Calculated properties

Formula & Symmetry & System & Functional & Remark & Calculated band-gap energy [eV] & experimental value \\
\hline
ZrS$_{3}$ & Cmcm, orthorhombic & - & DD-r2SCANH & - & 2.14 & ZrS3 (P21/m): band gap = 1.91 eV \\
Hf2CTe & P63/mmc & - & HSE & - & 0.00 & - \\
Mg$_{4}$Pd$_{6}$SnPb & C2/m, monoclinic & - & GGA-PBEsol & - & 0.00 & - \\
Cs$_{2}$PdH$_{6}$ & Fm$\bar{3}$m, cubic & - & DD-RSH-CAM & - & 6.14 & - \\
TiNi5Cu2 & I4/mmm & +1.6% biaxial strain in the (001) plane & GGA-PBEsol & - & 0.00 & - \\
Ca8Co & Fm-3m & - & HSE12s & - & 0.00 & - \\
As2SO2 & P1 & - & DD-RSH-CAM & - & 4.28 & - \\
C$_{5}$FeO$_{5}$ & C2/c, monoclinic & at 1 GPa & r2SCAN0 & - & 5.76 & - \\
SnTe$_{3}$ & P4/mmm, tetragonal & - & HSE12s & - & 0.00 & - \\
FeCo5Li2 & I4/mmm & -0.8% uniaxial strain along [100] & PBEsol+DMFT & - & 0.00 & - \\
Sr$_{3}$ZnBi$_{2}$O$_{9}$ & P$\bar{3}$m1, trigonal & - & HSE & doubtful & 0.27 & - \\
MgZnHfO$_{4}$ & Imma, orthorhombic & - & HSE & - & 5.12 & - \\
Zr$_{3}$SiO & Cmcm, orthorhombic & - & SCAN+rVV10 & - & 0.00 & - \\
TlNiAlF$_{6}$ & P312, trigonal & +1.2% biaxial strain in the (0001) plane & evGW@r2SCAN & doubtful: the step to a band edge, which was taken from another method's bands, may not hold here & 9.41 & - \\
TiTaCo$_{5}$Pt & Pmm2, orthorhombic & - & GGA-PBEsol & - & 0.00 & - \\
Hf$_{2}$ZrCr$_{3}$N$_{6}$ & P$\bar{6}$2m, hexagonal & on the lattice of Hf2ZrMo3N6 & DFT-LDA & - & 0.00 & - \\